{"formula": "Nb4TaVC2N4", "sg": "No. 8", "case": "uniaxial strain ∥ [100]: -1%", "xc": "DFT (PBEsol)", "mean atomic volume [Å^3/atom]": 10.4}
{"formula": "hexagonal YAlO3", "sg": "P63/mmc", "xc": "DFT (PBEsol)", "mean atomic volume [Å^3/atom]": 11.6, "lab value": "volume 12.34 Å³/atom (diffraction)"}
{"formula": "CuSn3O4", "sg": "No. 123", "xc": "MACE-MPA-0 (machine-learned potential)", "mean atomic volume [Å^3/atom]": 18.4}
{"formula": "InGa5N6", "sg": "No. 8", "case": "(001) in-plane biaxial strain of -1%", "xc": "SevenNet-l3i5 (machine-learned potential)", "mean atomic volume [Å^3/atom]": 12.3}
{"formula": "Zr4C3N", "sg": "No. 221", "xc": "SevenNet-0 (machine-learned potential)", "mean atomic volume [Å^3/atom]": 13.0}
{"formula": "ScInAlN3", "sg": "No. 44", "case": "uniaxial strain ∥ [001]: +2.4%", "xc": "SevenNet-l3i5+D3(BJ) (machine-learned potential)", "mean atomic volume [Å^3/atom]": 10.9}
{"formula": "Ge", "sg": "Ia-3", "xc": "DFT (r2SCAN)", "mean atomic volume [Å^3/atom]": 21.1, "lab value": "Ge (Fd-3m): volume 22.64 Å³/atom (298 K, diffraction)"}
{"formula": "MnZn5O6", "sg": "Cm", "xc": "DFT (PBE)", "remark": "not the ground state", "mean atomic volume [Å^3/atom]": 12.5}
{"formula": "GeSiO4", "sg": "No. 216", "xc": "DFT (PBEsol)", "remark": "doubtful", "mean atomic volume [Å^3/atom]": 18.9}
{"formula": "Ta3NbO10", "sg": "No. 6", "case": "(001) in-plane biaxial strain of +1.2%", "xc": "DFT (LDA)", "mean atomic volume [Å^3/atom]": 17.0}
{"formula": "In4GaP3Sb2", "sg": "No. 8", "xc": "PBEsol+D3(BJ)", "mean atomic volume [Å^3/atom]": 27.1}
{"formula": "MnP-type nickel monosilicide", "case": "uniaxial strain ∥ [010]: +1%", "xc": "GFN1-xTB (tight binding)", "remark": "doubtful: it relaxed to a cell whose proportions differ from the given one's by over 8%", "mean atomic volume [Å^3/atom]": 14.0, "lab value": "unstrained NiSi (Pnma): volume 12.09 Å³/atom (diffraction)"}